DFT results

HSEsol run on In6TeS5, sheet (remark: doubtful) finished: valence band maximum below the vacuum level = 6.9 eV
LDA run on scheelite hafnium germanate, (001) face, 10.6 Å thick film finished: valence band maximum below the vacuum level = 7.8 eV
PBEsol run on wurtzite zinc sulphide, (11-20) face, 7.6 Å thick film finished: valence band maximum below the vacuum level = 6.2 eV [experiment: ZnS (phase not stated): ionisation energy 7.5 eV (photothreshold)]
PBEsol run on orthorhombic Ga₃P₂As [#44], (010) face, 5.8 Å thick film finished: valence band maximum below the vacuum level = 5.1 eV
PBEsol run on tetragonal ordered Ga₀.₅Al₀.₅P [#115], (100) face, 9.7 Å thick film finished: valence band maximum below the vacuum level = 5.5 eV
PBEsol run on rhombohedral InBP₂ [#160], (11-20) face, 5.4 Å thick film finished: valence band maximum below the vacuum level = 4.3 eV
vdW-DF-C09 run on chromium(III) oxychloride, two-dimensional (2D) nanosheet finished: valence band maximum below the vacuum level = 5.5 eV
HSE06@PBE run on wurtzite GaP [P63mc], (11-20) surface, 3.9 Å film finished: valence band maximum below the vacuum level = 6.3 eV [experiment: GaP (F-43m): ionisation energy 6 eV (approximate)]
PBE+D3 run on cuprite copper(I) oxide, (111) face, 7.3 Å thick film finished: valence band maximum below the vacuum level = 4.8 eV [experiment: ionisation energy 5.78 eV ((111) face, 90 K, 6 eV laser photoemission)]
PBE run on ordered Mo₀.₂₅W₀.₇₅SSe, two-dimensional (2D) nanosheet (remark: doubtful) finished: valence band maximum below the vacuum level = 5.8 eV
RPBE run on orthorhombic ordered TiNCl₀.₅Br₀.₅ [#25], two-dimensional (2D) nanosheet, 3L (remark: doubtful) finished: valence band maximum below the vacuum level = 5.5 eV
PBE run on CdHg4Se5 [I-4m2], (100) surface, 8.9 Å film finished: valence band maximum below the vacuum level = 5.4 eV